Computed values

Formula  Symmetry  Case  Theory  Remark  Volume [Å3/atom]  experimental value
BaSr2MgSb2O  I4mm  -  GGA-PBEsol  -  29.2  -
Mn5CoZn4  P4/mmm  -  GGA-PBEsol  -  12.5  -
Sc2Pd3Ag  P4mm, No. 99  biaxially strained by -2% in the (001) plane  MACE-MPA-0 (machine-learned potential)  -  17.4  -
FeCoMn  Pnma, No. 62  -  HSE06  -  9.8  -
Ta4CrMo  Amm2, No. 38  -  MACE-MPA-0 (machine-learned potential)  -  16.6  -
CdHg3S2Te2  R3m, No. 160  +2% uniaxial strain parallel to [1-100]  Stillinger-Weber (force field)  -  29.3  -
TiNbV2N4  P4/mmm, No. 123  -  PET-OMat-S (machine-learned potential)  -  9.7  -
Zr2Ti2Fe2As3  Ima2, No. 46  -  r²SCAN  -  15.4  -
Li8Sn  I4/mmm  -  LDA  -  18.0  -
Fe4ZnGaN2  P-6m2  -  GGA-PBEsol  doubtful: it relaxed to a cell whose proportions differ from the given one's by over 8%  10.3  -
NbMoCo10  P312  at 1.5 GPa  GGA-PBEsol  -  11.0  -
C4H6S2  Fdd2, No. 43  -  rVV10  -  12.1  -
CuTi4Al5  P4/mmm, No. 123  -  GGA-PBEsol  -  15.2  -
GeSi5C6  P-4m2  -  GGA-PBEsol  -  10.6  -
PtFeCo6  Cmmm, No. 65  -  HSE06  doubtful  12.6  -
Zr5Te4  I4/m  +1.6% biaxial strain in the (001) plane  GGA-PBEsol  -  24.8  unstrained Zr5Te4 (I4/m): volume 24.74 Å³/atom (293 K, diffraction)